α-Ti3SiC2 / MS2 / longitudinal elastic wave velocity 9.40 km/s / S-wave velocity VS 5.79 km/s / Debye temperature (ΘD) 832 K [measured: longitudinal speed of sound = 9.19 km/s (at room temperature, by resonant ultrasound spectroscopy, on a polycrystal), transverse speed of sound = 5.613 km/s (polycrystal, ultrasonic pulse-echo), Debye temperature = 608 K (312 MAX phase, diffraction)]
spinel Co3S4 / vdW-DF-cx / average volume per atom 13.9 A^3/atom [measured: volume = 14.91 Å³/atom (diffraction)]
Cu2MnAl Heusler alloy / BLYP / ΔHf -0.12 eV/atom
1T-TiSe2 / HSE06 (remark: without LO-TO splitting) / highest phonon wavenumber at q = 0 (without LO–TO splitting) 323 1/cm
cristobalite-type BPO4 (space group I-4), on the r2SCAN structure / HSE06 with spin-orbit coupling / computed band-gap energy 9.51 eV
monoclinic BeAlSiO4(OH) (space group P21/c) / revTPSS / elastic modulus C33 305 GPa / elastic modulus C44 100 GPa / elastic modulus C66 77.9 GPa
szomolnokite (FeSO4·H2O) (space group C2/c) / r²SCAN+rVV10, Reuss's bound, as under hydrostatic pressure / bulk modulus B0 52 GPa [measured: bulk modulus = 45 GPa (high-pressure diffraction)]
K2WO4 (space group C2/m) / HSE06+D3 / average volume per atom 17.7 A^3/atom [measured: volume = 18.36 Å³/atom (diffraction)]
D024 TiPd3 (space group P63/mmc) / PET-OMat (a learned potential that was trained on PBE), at its own relaxed structure and not DFT's / ΔHf -0.65 eV/atom [measured: formation enthalpy = -260 kJ/mol]
monoclinic Ga2O3 / revPBE / εs 12.6 [measured: static permittivity = 10 (approximate)]
pyrochlore Y2Ti2O7 (space group Fd-3m) / HSEsol / average volume per atom 11.3 A^3/atom [measured: volume = 11.70 Å³/atom (293 K, diffraction)]
LaIr3 (space group R-3m) / MS2 / average volume per atom 18.1 A^3/atom
tetragonal Co2B (space group I4/mcm) / B3LYP / unit cell dimension a 4.952 Å / c-axis lattice parameter 4.380 Å [measured: a = 5.016, c = 4.22 Å (CuAl2 type, X-ray powder diffraction)]
tetragonal SrAuSi3 (space group I4mm) / optB88-vdW / average volume per atom 19.9 A^3/atom
monazite-type PbCrO4 / HSEsol / shear modulus of a randomly oriented polycrystal 21.5 GPa / polycrystalline Young's modulus E 55.7 GPa / Poisson's ratio (polycrystalline average) 0.293 / elastic modulus C11 106 GPa / elastic modulus C12 16.7 GPa / elastic modulus C13 29.5 GPa
defect chalcopyrite HgGa2Se4 / AM05 / average volume per atom 25.9 A^3/atom